Simulation summary

1. orthorhombic ScYPt2 [#38]: PBEsol K0 119 GPa
2. hexagonal LaTeF [#187]: PBEsol K0 77 GPa
3. Ag2HgSnSSe3 [Cm]: PBEsol K0 54 GPa
4. monoclinic Al3BP4 [#8]: PET-OMAD-S (machine-learned potential) K0 93 GPa
5. hexagonal Hf4AgSnN2 [#187]: PET-OMat-S (machine-learned potential) K0 145 GPa
6. orthorhombic Ba5CaSr3Mg3 [#35]: PBEsol K0 14 GPa
7. monoclinic zirconium(IV) sulfide (ZrS2) [#12]: PET-OMAD-S (machine-learned potential) K0 53 GPa; vs observed: ZrS2 (P-3m1): bulk modulus = 32.7 GPa (powder, synchrotron XRD without pressure medium)
8. hexagonal Y3AuNiCuAl3 [#174]: PBEsol K0 97 GPa
9. Ag2CdZrTe4 [I-42m]: PET-OMat-S (machine-learned potential) K0 38 GPa
10. Cd2HgSSe2 [P1]: Stillinger-Weber (force field) K0 56 GPa
11. tetragonal ordered Sn0.3Si0.7 [#119]: HSE06 K0 76 GPa
12. trigonal Ta2TiMoP4 [#156]: PBEsol K0 199 GPa
13. tetragonal Rh2PtIn [#139]: PBEsol K0 224 GPa
14. TaMoW8 [P-1]: EAM (force field) K0 289 GPa
15. In3GaP2Sb2 [Cm]: SG4 K0 55 GPa
16. rhombohedral PtPdCoNi3 [#160]: EAM (force field) K0 201 GPa
17. NiAs-type SnCu [#194]: PBEsol K0 92 GPa
18. trigonal MgZn5O6 [#157]: rigid-ion Morse (force field) K0 145 GPa
19. Mo2SiGe3 [Amm2]: HSE06 K0 198 GPa
20. hexagonal MgSrCu2 [#194]: PET-OMat-S (machine-learned potential) K0 37 GPa
21. Cd3Zn2S3Se2 [R3m]: PBEsol K0 63 GPa
22. D019 titanium trialuminide: PET-OMAD-S (machine-learned potential) K0 96 GPa; vs observed: TiAl3 (tI8, I4/mmm): bulk modulus = 105.6 GPa (polycrystal, average of single-crystal constants)
23. LaZnGa2 [R-3m]: PET-OMAD-S (machine-learned potential) K0 67 GPa
24. LaBiO2Cl2 [P4mm]: PET-OMAD-S (machine-learned potential) K0 55 GPa
25. trigonal In2AlNSb2 [#156]: PET-OMat-S (machine-learned potential) K0 46 GPa
26. orthorhombic CdHgSTe [#25]: PBEsol K0 49 GPa
27. tetragonal SrRh2B2N [#139]: HSE06 K0 189 GPa
28. monoclinic HfZr4TiSn2 [#12]: PET-OMat-S (machine-learned potential) K0 98 GPa
29. rhombohedral Hf2TaC2 [#166]: PET-OMAD-S (machine-learned potential) K0 192 GPa
30. rhombohedral Ga2LuAlS6 [#146]: PBEsol K0 86 GPa
31. hexagonal WS2O [#191]: PET-MAD-S 1.6 (machine-learned potential) K0 107 GPa
32. orthorhombic MgZnGeO4 [#74]: rigid-ion Morse (force field) K0 173 GPa